{"formula": "Ir", "sg": "P6₃/mmc, no. 194", "xc": "GFN1-xTB (tight binding)", "volume [Å³ per atom]": 15.3, "measured": "Ir (Fm-3m): volume = 14.15 Å³/atom (diffraction)"}
{"formula": "sphalerite ZnSe", "case": "+1% biaxial strain in the (001) plane", "xc": "GGA-PBEsol", "lowest optical phonon at the zone centre (negative if imaginary) [cm⁻¹]": 205.9}
{"formula": "chalcopyrite LiInSe2", "sg": "I-42d", "xc": "PBE0+D3(BJ)", "computed band gap [eV]": 3.10, "measured": "LiInSe2 (orthorhombic, Pna21): band gap = 2.86 eV (direct)"}
{"formula": "TiS", "sg": "P6₃/mmc, no. 194", "case": "+3% uniaxial strain along [11-20]", "xc": "GGA-PBE", "volume [Å³ per atom]": 15.1, "measured": "unstrained TiS (P63/mmc): volume = 15.18 Å³/atom (diffraction)"}
{"formula": "HfSi4C5", "sg": "P3m1", "xc": "GGA-PBE", "remark": "doubtful: it includes the strain energy of another functional's geometry", "formation energy [eV per atom]": -0.12}
{"formula": "ReMoW₂S₈", "sg": "P3m1, no. 156", "case": "+1.6% biaxial strain in the (11-20) plane", "xc": "PBE+D3(BJ)", "density of states within about 0.4 eV of the Fermi level [states/eV per atom]": 0.256, "energy relative to the unstrained cell [meV/atom]": 3.353, "mean in-plane stress, positive in tension [GPa]": 2.014}
{"formula": "D022 VNi3", "sg": "I4/mmm", "case": "at 6 GPa", "xc": "PET-OMat-S (machine-learned potential)", "volume [Å³ per atom]": 10.9, "measured": "VNi3 (I4/mmm) at ambient pressure: volume = 11.14 Å³/atom (diffraction)"}
{"formula": "GaAlIn₂N₄", "sg": "P3m1, no. 156", "case": "+0.8% uniaxial strain along [11-20]", "xc": "GFN1-xTB (tight binding)", "energy relative to the unstrained cell [meV/atom]": 0.295, "uniaxial stress, positive in tension [GPa]": 0.787}
{"formula": "Mg₂SbTe₂", "sg": "P6₃/mmc, no. 194", "xc": "PBE+D3(BJ)", "lowest optical phonon at the zone centre (negative if imaginary) [cm⁻¹]": -39.52}
{"formula": "GaInPAs", "sg": "Pmm2, no. 25", "xc": "HSEsol", "computed smallest direct gap [eV]": 0.766}
{"formula": "MoWO₆", "sg": "Pmm2, no. 25", "case": "-1.2% biaxial strain in the (001) plane", "xc": "GGA-PBEsol", "remark": "doubtful: the gap is so narrow that the bands may be crossed or inverted", "computed smallest direct gap [eV]": 0.702}
{"formula": "cubic ZnTe", "case": "-0.8% biaxial strain in the (001) plane", "xc": "GGA-PBEsol", "energy relative to the unstrained cell [meV/atom]": 0.833, "mean in-plane stress, positive in tension [GPa]": -0.551}
{"formula": "CdHgBr4", "sg": "P-4m2", "case": "+1.5% biaxial strain in the (001) plane, other dimensions held", "xc": "PBE+D3(BJ)", "remark": "without LO-TO splitting", "highest zone-center phonon [cm⁻¹]": 183}
{"formula": "Ti₃HfSi₄", "sg": "Pmn2₁, no. 31", "case": "-1% biaxial strain in the (001) plane", "xc": "PW91", "volume [Å³ per atom]": 15.4}
{"formula": "NiCoMo₂P₂", "sg": "P-62m, no. 189", "case": "+0.5% biaxial strain in the (0001) plane", "xc": "MACE-MPA-0 (machine-learned potential)", "energy relative to the unstrained cell [meV/atom]": 0.613, "mean in-plane stress, positive in tension [GPa]": 1.639}
{"formula": "Na₂SO₄-V", "case": "+4.5% biaxial strain in the (001) plane", "xc": "HSE", "computed band gap [eV]": 6.66}
{"formula": "Si₂GeO₆", "sg": "C222, no. 21", "case": "-2% biaxial strain in the (001) plane", "xc": "PET-OMAD-S (machine-learned potential)", "energy relative to the unstrained cell [meV/atom]": 4.025, "mean in-plane stress, positive in tension [GPa]": -2.205}
{"formula": "rutile SnO2", "sg": "P42/mnm", "case": "-2% uniaxial strain along [001]", "xc": "rigid-ion Morse (force field)", "volume [Å³ per atom]": 11.9, "measured": "unstrained SnO2 (P42/mnm): volume = 11.92 Å³/atom (diffraction)"}
{"formula": "diamond cubic Si", "sg": "Fd-3m, no. 227", "xc": "DFT-LDA", "computed band gap [eV]": 0.47, "measured": "band gap = 1.1 eV (crystalline)"}
{"formula": "cubic HfO₂", "xc": "r²SCAN", "formation energy [eV per atom]": -3.85, "measured": "HfO2 (phase not stated): formation enthalpy = -1147.7 kJ/mol, or -3.965 eV/atom"}
{"formula": "InGaB2N4", "sg": "P3m1", "xc": "GGA-PBE", "remark": "without LO-TO splitting", "highest zone-center phonon [cm⁻¹]": 1205}
{"formula": "GaAl3O6", "sg": "Pm", "xc": "PET-OMAD-S (machine-learned potential)", "volume [Å³ per atom]": 9.5}
{"formula": "Ni₃Ta", "sg": "Fm-3m, no. 225", "xc": "EAM (force field)", "lowest optical phonon at the zone centre (negative if imaginary) [cm⁻¹]": 186.3}
{"formula": "Te-I", "case": "+2% uniaxial strain along [1-100], other dimensions held", "xc": "MACE-MPA-0+D3(BJ) (machine-learned potential)", "remark": "doubtful: it relaxed to a cell whose proportions differ from the given one's by over 8%", "energy relative to the unstrained cell [meV/atom]": 2.262, "uniaxial stress, positive in tension [GPa]": 1.141}